Computed values

formula & space group & theory & remark & result & experimental value \\
\hline
Pb₅SnS₆ & C2/m, #12 & HSE06 hybrid DFT & - & calculated density 7.099 g/cm³; mean NN distance 2.947 Å; lattice parameter a 7.281 Å; b-axis length 12.61 Å; lattice parameter c 7.280 Å; ∠(a, c) of the conventional cell 109.5 deg & - \\
Ti₃Te₅Se & R3, #146 & r²SCAN+D3(BJ) & - & calculated density 6.038 g/cm³; mean NN distance 2.660 Å; lattice parameter a 6.473 Å; lattice parameter c 19.56 Å; mean bond length between the Ti site and its 6 nearest neighbours 2.726 Å & - \\
ScCu₂Al & Fm3̄m, #225 & r2SCAN meta-GGA & - & calculated density 5.659 g/cm³; mean NN distance 2.667 Å; lattice parameter a 6.159 Å; mean bond length between the Sc site and its 8 nearest neighbours 2.667 Å & a = 6.199 Å \\
Y₂PtO₂ & I4/mmm, #139 & r2SCAN meta-GGA & - & calculated density 7.815 g/cm³; mean NN distance 2.416 Å; lattice parameter a 3.762 Å; lattice parameter c 12.16 Å; mean bond length between the Y site and its 4 nearest neighbours 2.204 Å & - \\
CaMgAu2In2 & P-3m1 & r2SCAN meta-GGA & - & calculated density 8.513 g/cm³; mean NN distance 2.894 Å; lattice parameter a 4.721 Å; lattice parameter c 6.952 Å; mean bond length between the Ca site and its 14 nearest neighbours 3.373 Å & - \\
Al₅As₂Sb₃ & I4̄m2, #119 & r2SCAN meta-GGA & - & calculated density 4.043 g/cm³; mean NN distance 2.576 Å; lattice parameter a 4.233 Å; lattice parameter c 29.80 Å; mean bond length between the Al site and its 4 nearest neighbours 2.590 Å & - \\
MgAl₂Se₄ & I422, #97 & r2SCAN meta-GGA & - & calculated density 3.948 g/cm³; mean NN distance 2.494 Å; lattice parameter a 7.337 Å; lattice parameter c 6.158 Å; mean bond length between the Mg site and its 8 nearest neighbours 3.112 Å & - \\
TaPt₄ & I4/m, #87 & r2SCAN meta-GGA & - & calculated density 20.49 g/cm³; mean NN distance 2.772 Å; lattice parameter a 6.300 Å; lattice parameter c 3.925 Å; mean bond length between the Ta site and its 12 nearest neighbours 2.795 Å & - \\
CsTaOBrCl₃ & P1, #1 & r2SCAN meta-GGA & - & calculated density 4.233 g/cm³; mean NN distance 2.396 Å; lattice parameter a 3.960 Å; b-axis length 6.873 Å; lattice parameter c 8.176 Å; average distance from Cl to the nearest atom 2.395 Å & - \\
ZnPtNi₂N & P4/mmm, #123 & DFT (PBEsol) & - & calculated density 11.66 g/cm³; mean NN distance 2.040 Å; lattice parameter a 3.695 Å; lattice parameter c 4.086 Å; mean bond length between the Zn site and its 2 nearest neighbours 2.043 Å & - \\
ScSnIO₆ & P312, #149 & HSE06 hybrid DFT & - & calculated density 4.984 g/cm³; mean NN distance 1.976 Å; lattice parameter a 5.348 Å; lattice parameter c 5.200 Å; mean bond length between the Sn site and its 6 nearest neighbours 2.529 Å & - \\
KNiF₂Cl₂ & P4/mmm, #123 & r2SCAN meta-GGA & - & calculated density 3.099 g/cm³; mean NN distance 2.214 Å; lattice parameter a 3.808 Å; lattice parameter c 7.637 Å; mean bond length between the Ni site and its 4 nearest neighbours 1.904 Å & - \\
HfHgTe₂ & P3m1, #156 & r2SCAN meta-GGA & - & calculated density 7.457 g/cm³; mean NN distance 3.107 Å; lattice parameter a 3.971 Å; lattice parameter c 10.34 Å; mean bond length between the Te site and its 3 nearest neighbours 2.883 Å & - \\
Ca3NbO4 & P2/c & r2SCAN meta-GGA & - & calculated density 4.548 g/cm³; mean NN distance 2.292 Å; lattice parameter a 5.836 Å; b-axis length 6.666 Å; lattice parameter c 5.499 Å; ∠(a, c) of the conventional cell 108.9 deg & - \\
InAl₃N₄ & R3m, #160 & r2SCAN meta-GGA & - & calculated density 4.490 g/cm³; mean NN distance 1.908 Å; lattice parameter a 3.191 Å; lattice parameter c 31.68 Å; mean bond length between the N site and its 4 nearest neighbours 1.967 Å & - \\
SnGe & P3̄m1, #164 & r2SCAN meta-GGA & - & calculated density 5.475 g/cm³; mean NN distance 2.626 Å; lattice parameter a 4.312 Å; lattice parameter c 7.208 Å; mean bond length between the Sn site and its 4 nearest neighbours 2.727 Å & - \\
Sc₂AsO & R3̄m, #166 & r2SCAN meta-GGA & - & calculated density 4.868 g/cm³; mean NN distance 2.431 Å; lattice parameter a 3.512 Å; lattice parameter c 17.32 Å; mean bond length between the O site and its 6 nearest neighbours 2.367 Å & - \\
SrCa2Si & P4/mmm & r2SCAN meta-GGA & - & calculated density 2.344 g/cm³; mean NN distance 3.262 Å; lattice parameter a 3.684 Å; lattice parameter c 10.22 Å; mean bond length between the Si site and its 8 nearest neighbours 3.121 Å & - \\
cesium metaphosphate (CsPO₃) & Immm, #71 & HSE06 hybrid DFT & - & calculated density 3.075 g/cm³; mean NN distance 1.883 Å; lattice parameter a 6.377 Å; b-axis length 8.440 Å; lattice parameter c 8.503 Å; average distance from O to the nearest atom 1.536 Å & - \\
HfZr2Al & P4/mmm & r2SCAN meta-GGA & - & calculated density 7.778 g/cm³; mean NN distance 3.082 Å; lattice parameter a 4.359 Å; lattice parameter c 4.359 Å; mean bond length between the Hf site and its 12 nearest neighbours 3.082 Å & - \\
Cd₃HgS₄ & Amm2, #38 & r2SCAN meta-GGA & - & calculated density 5.412 g/cm³; mean NN distance 2.547 Å; lattice parameter a 4.169 Å; b-axis length 8.330 Å; lattice parameter c 11.77 Å; mean bond length between the Hg site and its 4 nearest neighbours 2.566 Å & - \\
Ca2Cd3Se4Te & Cm & r2SCAN meta-GGA & - & calculated density 5.613 g/cm³; mean NN distance 2.827 Å; lattice parameter a 13.11 Å; b-axis length 5.887 Å; lattice parameter c 9.260 Å; ∠(a, c) of the conventional cell 134.5 deg & - \\
Cd₂YSbO₆ & R3, #146 & r2SCAN meta-GGA & - & calculated density 6.703 g/cm³; mean NN distance 2.062 Å; lattice parameter a 5.599 Å; lattice parameter c 14.55 Å; mean bond length between the Sb site and its 6 nearest neighbours 1.997 Å & - \\
BaPd₂Al₃ & P6/mmm, #191 & r2SCAN meta-GGA & - & calculated density 5.944 g/cm³; mean NN distance 2.772 Å; lattice parameter a 5.812 Å; lattice parameter c 4.118 Å; mean bond length between the Pd site and its 6 nearest neighbours 2.656 Å & - \\
Rb₂Li₂CaZnSe₄ & C222, #21 & r2SCAN meta-GGA & - & calculated density 3.632 g/cm³; mean NN distance 2.773 Å; lattice parameter a 6.219 Å; b-axis length 14.26 Å; lattice parameter c 6.248 Å; mean bond length between the Ca site and its 4 nearest neighbours 2.776 Å & - \\
Pd₄AuCuSn₂ & Amm2, #38 & r2SCAN meta-GGA & - & calculated density 11.86 g/cm³; mean NN distance 2.757 Å; lattice parameter a 4.619 Å; b-axis length 5.823 Å; lattice parameter c 9.616 Å; mean bond length between the Pd site and its 12 nearest neighbours 2.843 Å & - \\
TaCo & Pm3̄m, #221 & r2SCAN meta-GGA & not the ground state & calculated density 13.76 g/cm³; mean NN distance 2.659 Å; lattice parameter a 3.071 Å; mean bond length between the Ta site and its 8 nearest neighbours 2.659 Å & - \\
CaCd₃ & Pm3̄m, #221 & DFT (PBEsol) & - & calculated density 6.619 g/cm³; mean NN distance 3.223 Å; lattice parameter a 4.558 Å; mean bond length between the Cd site and its 12 nearest neighbours 3.223 Å & - \\
Sn₄O & Pm3̄m, #221 & r2SCAN meta-GGA & - & calculated density 7.007 g/cm³; mean NN distance 2.643 Å; lattice parameter a 4.881 Å; avg. 1NN shell distance (Sn site) 3.115 Å & - \\
Ba₂ZrTiS₆ & Fm3̄m, #225 & r2SCAN meta-GGA & - & calculated density 4.218 g/cm³; mean NN distance 2.632 Å; lattice parameter a 9.846 Å; mean bond length between the S site and its 2 nearest neighbours 2.461 Å & - \\
Cs₂NaLiZn₂O₄ & Cm, #8 & r2SCAN meta-GGA & - & calculated density 4.986 g/cm³; mean NN distance 2.194 Å; lattice parameter a 12.16 Å; b-axis length 3.521 Å; lattice parameter c 8.799 Å; ∠(a, c) of the conventional cell 119.9 deg & - \\
KGe₂H₃O₅ & P1, #1 & r2SCAN meta-GGA & - & calculated density 2.726 g/cm³; mean NN distance 1.425 Å; lattice parameter a 3.109 Å; b-axis length 6.234 Å; lattice parameter c 8.432 Å; mean bond length between the K site and its 4 nearest neighbours 2.635 Å & - \\